{"compound": "IrCu", "space_group": "#187", "method": "GGA-PBE", "average volume per atom [A^3/atom]": 13.6}
{"compound": "γ-VH2", "space_group": "Fm-3m", "expt.": "volume 6.49 Å³/atom (diffraction)", "method": "GGA-PBE", "average volume per atom [A^3/atom]": 6.2}